| compound | symmetry | method | remark | computed band gap including spin-orbit coupling [eV] | experiment |
|---|---|---|---|---|---|
| Sr2Au3GaSn4 | P-4m2 | r²SCAN | - | 0.00 | - |
| La4SbAs2S | Imma | r2SCAN+rVV10 | - | 0.00 | - |
| SnGa2Mg8 | C2/m | r²SCAN | - | 0.00 | - |
| CuRhSrSb2 | P4/nmm | HSE06 | - | 0.00 | - |
| Pt6Ca2Ge3 | P-62m | r²SCAN | - | 0.00 | - |
| AlAuSc2 | Amm2 | r²SCAN | - | 0.00 | - |
| Zn2Ir4TiHf | P4/mmm | r²SCAN | - | 0.00 | - |
| Sn5Y8P | I-4 | r²SCAN | - | 0.00 | - |
| L21 InNi2U | - | r²SCAN | - | 0.00 | band gap 0 eV (MnCu2Al type, a metal, no gap) |
| SrBa2SbN | P4/mmm | r2SCAN+rVV10 | - | 0.00 | - |
| AgPd3Sr2Sb4 | P-4m2 | r²SCAN | - | 0.00 | - |
| Pb2Pd | I4/mcm | r²SCAN | - | 0.00 | band gap 0 eV (a metal, no gap) |
| AuPdHf | C2/m | r²SCAN | - | 0.00 | - |
| Bi2ZnMgBa | P3m1 | r2SCAN+rVV10 | - | 0.00 | - |
| Ta3Te2Se4 | P-6m2 | r2SCAN+rVV10 | - | 0.00 | - |
| Bi3Ho5 | Pnma | r2SCAN+rVV10 | 4f levels left out | 0.00 | - |